DFT results

SrAl2O4 (C2) / r²SCAN / static permittivity 11
CaMgMn2O4 (R-3m) / r2SCAN, with HSE06's ε∞ / static permittivity 19
ordered ScTa0.1Nb0.9O4 (C2) / r²SCAN / static permittivity 91
Ba2Sc2O5 (Pbam) / r²SCAN / static permittivity 18
BaTi2O3F4 (Fmm2) / r2SCANh / static permittivity 36
Sc2O3 (Pna21) / r²SCAN / static permittivity 19; vs experimental value: Sc2O3 (Ia-3): static permittivity = 14
V5SbO15 (P4/n) / r2SCAN+rVV10 / static permittivity 65
Ba2WO5 (Cmc21) / r²SCAN / static permittivity 19
Rb3ReO5 (P-1) / r²SCAN / static permittivity 7
Cu2BeO3 (Pmmn) / r2SCAN+U+rVV10, with HSE06's ε∞ / static permittivity 12
ordered ZnTe0.75S0.25 (Pmn21) / r2SCANh / static permittivity 10
KUS3 (Pnma) / r2SCAN, with PBEsol+U's ε∞ / static permittivity 24
CuFe2InSe4 (I-42m) / r2SCAN+U, with PBEsol+U's ε∞ / static permittivity 12
LiBiS2 (R-3m) / r²SCAN / static permittivity 185
MnSiP5 (Cm) / r²SCAN / static permittivity 22
NpWO6 (R-3) / r2SCAN+U, with HSE06's ε∞ / static permittivity 129
Zn3NiTi2O9 (P3c1) / r²SCAN / static permittivity 44
LiTaWO6 (R3) / r²SCAN / static permittivity 42
ScNb3O6 (R-3) / r2SCAN, with PBEsol+U's ε∞ / static permittivity 17
Lu8Zr5O22 (Amm2) / r2SCAN0 / static permittivity 10
Pb3Bi2Te6 (R-3m) / r2SCAN+rVV10 / static permittivity 104
ordered Ba0.5Ca0.5O2 (P-1) / r²SCAN / static permittivity 14
InSi2P (Pmm2) / r2SCAN+rVV10 / static permittivity 13
LiAl2Ti2NbO10 (Amm2) / r²SCAN / static permittivity 17